DFT results

| Compound | Space group | Case | Functional | Remark | Result | experiment |
|---|---|---|---|---|---|---|
| Ru-Mo compound RuMo | No. 166 | (11-20) surface plane, 6.9 Å thick film | PBEsol | - | work function 4.00 eV | - |
| Re-Ru compound ReRu3 | No. 194 | (0001) surface plane, 4.3 Å thick film | RPBE | - | density of states within about 0.2 eV of the Fermi energy 1.237 states/eV per atom | - |
| (110) copper surface | - | 5.0 Å thick film | PBEsol | - | avg. NN distance rNN 2.460 Å; film thickness measured between the outermost atomic centers 3.620 Å; shortest interatomic distance 2.460 Å | - |
| WSSe | No. 160 | sheet, 2 ML | optB86b-vdW | doubtful | CBM depth below vacuum 4.73 eV | - |
| magnesium metasilicate | - | (001) film, ca. 7 Å thick, outermost oxygen exchanged for selenium | HSE06@PBE | - | calculated lowest direct band-gap energy E_dir 2.053 eV | - |
| Y-Sc-Pt-Bi compound YSc3Pt4Bi4 | No. 215 | - | PET-OMat-S (machine-learned potential) | - | formation energy per atom -0.92 eV atom⁻¹ | - |
| TaSiAs | P4/nmm | (100) surface, 5.3 Å film | LDA | doubtful: it includes the strain energy of another functional's geometry | surface formation energy 2.32 J/m² | - |
| NiCu2Al | P2/m | under +3.6% of biaxial strain in the (010) plane (on the ordered crystal's own axes) | r²SCAN | - | density of states within about 0.4 eV of the Fermi energy 0.415 states/eV per atom | - |
| Pb-Sn compound PbSn | No. 166 | In substitutional on Pb, 1 out of 16 | PBEsol | - | substitution energy E_sub -0.13 eV | - |
| ordered Al0.375Ga0.625Te0.25Se0.25S0.5 | No. 1 | - | SevenNet-l3i5 (machine-learned potential) | - | polycrystalline transverse sound velocity 1.819 km/s; Debye temperature derived from elastic moduli 201.6 K | - |
| calcium bromide | - | (001) film, film thickness ~11 Å | PBE | - | CBM depth below vacuum 2.18 eV | - |
| (110) SrCaSbI surface | No. 123 | 9.9 Å thick film | PBE+D4 | - | ionization potential (IP) 3.53 eV | - |
| Au-Ag compound AuAg | No. 166 | (11-20) surface plane, 4.3 Å thick film | PBEsol | - | avg. NN distance rNN 2.800 Å; film thickness measured between the outermost atomic centers 2.796 Å; shortest interatomic distance 2.761 Å | - |
| cobalt gold silicide CoAuSi4 | No. 166 | (11-20) surface plane, 7.8 Å thick film | PBE | - | density of states within about 0.2 eV of the Fermi energy 0.418 states/eV per atom | - |
| ScGe2SbTe5 | P3m1 | Hf substituting for Sc, 1 in 4 | rSCAN | - | calculated energy gap between occupied and unoccupied states 0.000 eV | - |
| zirconium trisulfide | No. 11 | - | PBE+D3(BJ) | - | formation energy per atom -1.39 eV atom⁻¹ | formation enthalpy = -619.8 kJ/mol (powder, assessed value from Chemical Thermodynamics of Zirconium) |